First-principles data

Gd2MnFe2 (space group Immm), at 2.5 GPa; v2-sregTM (remark: doubtful: the cells may be in different spin or electronic states, so their differences needn't come from the stated change); density of states within about 0.2 eV of the Fermi level: 1.082 states/eV per atom; spin polarisation near the Fermi level: 1.52 %; largest spin moment on one atom: 6.983 μB
In4NPAs2 (space group P3m1); r2SCAN+SOC; density of states within about 0.2 eV of the Fermi level: 0.077 states/eV per atom
stannite Cu2MnSnS4 (space group I-42m), +1% biaxial strain in the (110) plane; PET-OMat-S (machine-learned potential); energy relative to the unstrained cell: 1.460 meV/atom; mean in-plane stress, positive in tension: 1.130 GPa
CdBi2Te2Se2 (space group C2); DFT (PBEsol); volume: 30 Å³ per atom
C5Si3 (space group Amm2); r2SCAN meta-GGA; volume: 10 Å³ per atom
Al3PAsSb (space group P3m1); PET-OMat-S (machine-learned potential); volume: 25 Å³ per atom
Ag3AsSe4 (space group P-43m); r2SCAN meta-GGA; energy of formation: -0.1 eV per atom
In3GaTe2SeS (space group Cm), +2.25% shear deformation between [001] and [010]; r2SCAN+rVV10; energy relative to the unstrained cell: 1.160 meV/atom; shear stress: 0.527 GPa
AgCuCdGeSe4 (space group I-4); r2SCAN meta-GGA; energy of formation: -0.4 eV per atom
B2 TiRe; DFT (PBEsol); resistivity at 300 K: 6 μΩ cm
Nb2W3Mo4 (space group P-3m1), +0.5% isotropic strain within the (0001) plane; DFT (PBEsol) (remark: without LO-TO splitting); top optical phonon: 251 cm⁻¹
LaAgCdP2 (space group P3m1); r2SCAN meta-GGA; density: 6.211 g/cm³; mean distance to the nearest neighbour: 2.701 Å; lattice constant a: 4.305 Å; lattice constant c: 7.016 Å; mean distance from the P site to its 7 nearest neighbours: 2.813 Å
trilithium nitride (space group Pm-3m), +3% [001] uniaxial strain; MS-PBEl; volume: 15 Å³ per atom [lab value: unstrained Li3N (P6/mmm): volume = 11.36 Å³/atom (diffraction)]
TiMo2Pt2Al3 (space group P4mm); r2SCAN-L; density of states within about 0.2 eV of the Fermi level: 0.537 states/eV per atom
FePt4 (space group C2/m); optB86b-vdW; density of states within about 0.4 eV of the Fermi level: 1.123 states/eV per atom; spin polarisation near the Fermi level: -3.11 %; largest spin moment on one atom: 2.870 μB
SrCdZn (space group P4/nmm); HSE06 hybrid DFT; volume: 28 Å³ per atom